DFT results

formula  case  method  remark  calculated Eg [eV]  observed
wolframite-type nickel molybdate  -3% isotropic strain within the (001) plane  PBEsol+DMFT  not the ground state  2.47  unstrained NiMoO4 (P2/c): band gap 1.7 eV (polycrystal, 295 K, optical reflectance edge)